{"compound": "Nb3Au", "space_group": "Pm-3n, #223", "method": "PET-OMAD-S (machine-learned potential)", "volume [Å³/atom]": 17.3, "experimental value": "volume 17.73 Å³/atom (diffraction)"}